PBEsol run on LiAgCl2 (P4/mmm), (110) surface, 13.3 Å film finished: surface energy = 0.15 J m-2
r2SCAN run on Cu₂SnS₃ (copper tin sulfide) (Cc, #9) finished: volume = 20.0 Å^3/atom [experiment: volume 20.06 Å³/atom (293 K, diffraction)]
PBE+U run on tetragonal SrTiO3 (I4/mcm), (100) surface, 5.6 Å film (remark: doubtful: it includes the strain energy of another functional's geometry) finished: surface energy = 1.08 J m-2
PBEsol run on LaYN₂ (lanthanum yttrium nitride) (P4/mmm, #123) (remark: doubtful: it includes the strain energy of another functional's geometry) finished: mixing energy relative to LaN and YN in the Fm-3m structure = 86.23 meV/atom